DFT results

| Compound | Symmetry | System | Method | Remark | Result | measured |
|---|---|---|---|---|---|---|
| WC | #186 | on the lattice of WN | DFT-PBE | doubtful | D(E) averaged from about 0.2 eV below to about 0.2 eV above EF 0.234 states/eV per atom | - |
| α-CsCl | - | - | HSE06@PBE | - | computed E_gap 6.64 eV | band gap 8.3 eV |
| GaInZn3O6 | #160 | at 12 GPa | WC | - | electron effective mass 0.20 m_e | GaInZn3O6 (R-3m) at ambient pressure: electron mass 0.2 m_e (Seebeck coefficient against carrier density) |
| CdZn3S4 | P3m1 | +1.2% uniaxial strain along [1-100] | DFT (r2SCAN) | - | computed E_gap 2.06 eV | Cd0.25Zn0.75S (alloy, P63mc): band gap 3.2 eV (film, optical absorption) |
| AlGaB2As4 | P-42m | on the lattice of AlGaB2P4 | PBE0@PBE | - | computed minimum direct band gap 1.665 eV | - |
| ordered Hf0.25Zr0.25Ti0.5O2 | #21 | - | DFT (r2SCAN) | - | ΔHf -3.57 eV/atom | - |
| La2CdP2Te | #187 | - | PET-OMat-S (machine-learned potential) | without LO-TO splitting | highest-frequency Γ mode without LO–TO splitting 357 cm^-1 | - |
| Si8C3Ge5 | #6 | at 4 GPa | DFT-PBEsol | - | computed E_gap 0.00 eV | - |